{"compound": "NaPd₆Pb", "space_group": "Fm3̄m", "method": "DFT-PBE", "volume [Å^3/atom]": 17}
{"compound": "CaLaRe4Si4C2", "space_group": "P4/mmm", "method": "DFT-r2SCAN", "formation enthalpy [eV/atom]": -0.3}
{"compound": "L12 TmIn₃", "method": "DFT-PBE", "volume [Å^3/atom]": 25, "measured": "volume = 22.10 Å³/atom (diffraction)"}
{"compound": "LaNiBi₂", "space_group": "P4/nmm", "method": "DFT-r2SCAN", "ρ [g/cc]": 9.70, "energy above the lowest-energy combination of other phases [meV/atom]": 33, "atomization energy per atom [eV/atom]": 3.91, "total density of states (TDOS) at E_F [per eV per atom]": 0.73}
{"compound": "K₂LiYBi₂", "space_group": "Pmc2₁", "method": "DFT-HSE06", "theoretical band gap E_g [eV]": 1.8}
{"compound": "Ta₂Ni₂BP", "space_group": "Pmc2₁", "method": "DFT-PBE", "net magnetic moment μ [Bohr magnetons per atom]": 0.0}
{"compound": "CrNi", "space_group": "P4/mmm", "method": "DFT-PBE", "volume [Å^3/atom]": 11}
{"compound": "La2CrRhO6", "space_group": "I4/m", "method": "DFT-PBE", "volume [Å^3/atom]": 12}
{"compound": "PbSnS3", "space_group": "C2/m", "method": "r²SCAN+rVV10", "volume [Å^3/atom]": 25}
{"compound": "V₃O₅", "space_group": "Cmcm", "method": "DFT-r2SCAN", "largest atomic magnetic moment [Bohr magnetons]": 1.33, "magnetic polarization J [T]": 0.66, "absolute spin polarisation at the Fermi level [%]": 100, "energetic preference for ferromagnetism over the lowest-lying alternative ordering [meV per magnetic atom]": 13, "measured": "V3O5 (P2/c): ordered moment = 0.67 μB (for V, 1.5 K, neutron powder diffraction)"}
{"compound": "BaMg₄GeAs₂", "space_group": "P4/mmm", "method": "DFT-r2SCAN", "net magnetic moment μ [Bohr magnetons per atom]": 0.0}
{"compound": "K₂Pt₃O₈", "space_group": "R3̄m", "system": "without spin polarization", "method": "r²SCAN+rVV10", "ρ [g/cc]": 6.78, "atomization energy per atom [eV/atom]": 4.23, "total density of states (TDOS) at E_F [per eV per atom]": 0.062}